Simulation summary

## pyrite-type OsS2 (Pa-3), N substituting for S, 1 in 32
r²SCAN results
a: 5.618 angstrom
mean distance between the dopant and its 4 nearest neighbours: 2.198 angstrom
change in average atomic volume: -1.083 %

## M'-type YTaO4
PBE results
a: 5.148 angstrom
lattice parameter b: 5.540 angstrom
c-axis length: 5.335 angstrom
lab value: a = 5.109, c = 5.296 Å (powder, synchrotron X-ray diffraction, on the paper's own axes)

## CsTiBr3 (P6_3/mmc)
PBE results
a: 7.976 angstrom
c-axis length: 6.018 angstrom
D_calc: 4.212 g/cm³
mean nearest-neighbour (NN) spacing: 2.913 angstrom
mean interatomic distance between titanium and its 8 nearest neighbouring atoms: 2.763 angstrom
lab value: a = 7.64, c = 6.16 Å (hexagonal)

## CsAg3S2 (C2/m)
PBEsol results
a: 15.82 angstrom
lattice parameter b: 4.247 angstrom
c-axis length: 8.972 angstrom
conventional-cell β: 112.9 degrees
lab value: a = 16.175, b = 4.325, c = 8.98 Å (Guinier powder X-ray diffraction, on the paper's own axes)

## TiSn2SSe5 (P3m1), chlorine dopant on a selenium site (ClSe) (site 5 of 5), 1 in 20
PBE+D3(BJ) results
a: 3.715 angstrom
c-axis length: 17.84 angstrom
mean distance between the dopant and its 3 nearest neighbours: 2.753 angstrom
change in average atomic volume: 0.186 %

## ZrTiW2N2 (Amm2)
PBE results
a: 3.050 angstrom
lattice parameter b: 7.045 angstrom
c-axis length: 7.447 angstrom
D_calc: 11.10 g/cm³

## Mn2RuPtP2 (Pmn2_1)
PBEsol results
a: 3.631 angstrom
lattice parameter b: 6.098 angstrom
c-axis length: 7.083 angstrom
D_calc: 9.909 g/cm³
mean nearest-neighbour (NN) spacing: 2.321 angstrom
shortest interatomic contact: 2.262 angstrom

## Mg2CdZnO4 (R3m), gallium dopant on a zinc site (GaZn), 1 in 4
PBE results
a: 3.100 angstrom
c-axis length: 31.18 angstrom
mean distance between the dopant and its 6 nearest neighbours: 2.079 angstrom
change in average atomic volume: 0.762 %